Simulation summary

WAl5 [#167]
functional: r2SCAN
room-temperature resistivity: 19.0 micro-ohm cm

In2Ga4AlP7 [#44]
functional: PET-MAD-S 1.6 (machine-learned potential)
wavenumber of the lowest-lying optical phonon at the Brillouin zone centre (negative if imaginary): 51.89 cm⁻¹

ferroelectric LiTaO3 [R3c]
functional: r2SCAN
V/N: 10.5 Å^3/atom
measured: volume = 10.56 Å³/atom (diffraction)

LaPt2GaGe [I4mm]
functional: WC
mean density of states in a window of roughly ±0.2 eV centred on EF: 0.729 states/eV per atom

Al2GaBAs4 [#25]
functional: PBEsol
harmonic average of the effective mass of holes over crystal directions: 0.177 mₑ
Voigt–Reuss–Hill shear modulus: 48.63 GPa
Young's modulus (Voigt–Reuss–Hill average): 121.6 GPa
highest phonon frequency at q = 0 for the cell used in the calculation: 586.1 cm⁻¹
polycrystalline Poisson's ratio ν (Hill average): 0.251
empirical Vickers hardness estimate: 7.342 GPa

TiMo3S6Te2 [P3m1], -1.5% biaxial strain in the (0001) plane
functional: rVV10
mean density of states in a window of roughly ±0.4 eV centred on EF: 0.197 states/eV per atom
E_strain: 6.008 meV per atom
mean in-plane normal stress in the tension-positive convention: -3.216 GPa

CsLiS [P-6m2]
functional: PBEsol
conduction-band effective mass: 0.33 mₑ

SrLa2S2F4 [#139]
functional: PBEsol
harmonic average of the effective mass of holes over crystal directions: 0.626 mₑ
Voigt–Reuss–Hill shear modulus: 46.85 GPa
Young's modulus (Voigt–Reuss–Hill average): 120.3 GPa
elastic stiffness constant C11: 157.1 GPa
elastic stiffness constant C12: 58.52 GPa